r2SCAN+rVV10 gives LuCuS₂ [R3̄m] a calculated density of 6.99 g cm⁻³, an E_compound − E_competing phases of 146 meV per atom and a cohesive energy per atom of 5.14 eV per atom.
r2SCAN+rVV10 gives PdNb₂Se₆ [C2/m] a mean atomic volume of 22.2 Å3/atom.
DFT-r2SCAN gives Cs₂Ca(TeO₃)₂ [R3̄m] an E_f of -1.84 eV per atom.
r2SCAN+D4 predicts that As₈S₁₄ [P1̄] has a mean atomic volume of 24.7 Å3/atom.
HSEsol predicts that Na₂ZnSiTe₄ [Pc] has a mean atomic volume of 32.2 Å3/atom.
r2SCAN+rVV10 gives FeOBr [P2₁/c] a mean atomic volume of 20.7 Å3/atom.
DFT-r2SCAN predicts that spinel Sn₃N₄ has an E_f of 0.08 eV per atom.
DFT-r2SCAN predicts that ordered In₀.₂Al₀.₈As [P2₁] has a magnetic moment of 0.00 μB/atom.
DFT-PBE gives RbLaIrO₆ [F4̄3m] a calculated density of 5.43 g cm⁻³, an E_compound − E_competing phases of 75 meV per atom, a cohesive energy per atom of 4.92 eV per atom and a DOS(EF) of 0.51 per eV per atom.
r2SCAN+D4 predicts that NbSeCl₃ [P2/c] has a magnetic moment of 0.00 μB/atom.
DFT-PBE gives La₃Al [Cmcm] a mean atomic volume of 31.8 Å3/atom.
DFT-PBE predicts that Ca₂AuN [Cmcm] has a calculated density of 6.01 g cm⁻³, an E_compound − E_competing phases of -41 meV per atom, a cohesive energy per atom of 3.83 eV per atom and a DOS(EF) of 0.09 per eV per atom.
DFT-r2SCAN gives Mn₆Au₂Sn [P4/mmm] an energy gain of noncollinear order over the lowest collinear state of 0.0 meV per magnetic atom, a stabilisation energy of non-collinear magnetic order at fixed crystal structure of 0.0 meV per magnetic atom, a noncoplanar energy gain ΔE vs. the lowest collinear or coplanar spin arrangement of 0.0 meV per magnetic atom, an E(trial's own order) − E(lowest order found, collinear or not) of 0.0 meV per magnetic atom, a resultant moment per magnetic site with spin orientations relaxed of 0.00 Bohr magnetons and a net magnetization μ₀M with unconstrained spin directions of 0.00 T.
r2SCAN+rVV10 gives BaMgBiBr [P3̄m1] a calculated density of 5.13 g cm⁻³ and a cohesive energy per atom of 3.41 eV per atom.
DFT-r2SCAN predicts that NaNO₃ [P1̄] has a magnetic moment of 0.00 μB/atom.
the Hubbard-I limit (on PBEsol, with multiplets scaled to measurement) gives Li₆SmRh [P4mm] a valency of the f-element ion within the Hubbard-I approximation of 3 and an energy to transfer an electron from the valence band to the f shell (Hubbard-I) of 1.2 eV.
DFT-r2SCAN gives K₃YIr₂O₉ [P6₃/mmc] a calculated smallest direct band-gap energy Eg,dir of 0.61 eV.
DFT-PBE predicts that Ca4TiN4 [P-1] has a calculated density of 3.06 g cm⁻³, an E_compound − E_competing phases of -50 meV per atom and a cohesive energy per atom of 4.93 eV per atom.
r2SCAN+rVV10 gives Tl3PbBr5 [P41] a calculated bandgap of 3.09 eV.
DFT-r2SCAN predicts that TiPdAl [P6̄2m] has a magnetic moment of 0.07 μB/atom.
DFT-PBE gives YZn₁₂ [I4/mmm] a magnetic moment of 0.00 μB/atom.
DFT-r2SCAN predicts that MgPtSn [F4̄3m] has a rigidity modulus of 36 GPa and a modulus of elasticity of 96 GPa.
DFT-r2SCAN predicts that RhO₂ [P4₂/mnm] has a current spin polarization P (maximized over direction) of 0.0 %, a largest altermagnetic band splitting of 0.00 eV and a mean altermagnetic band splitting of 0.000 eV.
DFT-r2SCAN predicts that W₃Re₃Si₂B [P6̄2m] has an E_f of -0.12 eV per atom.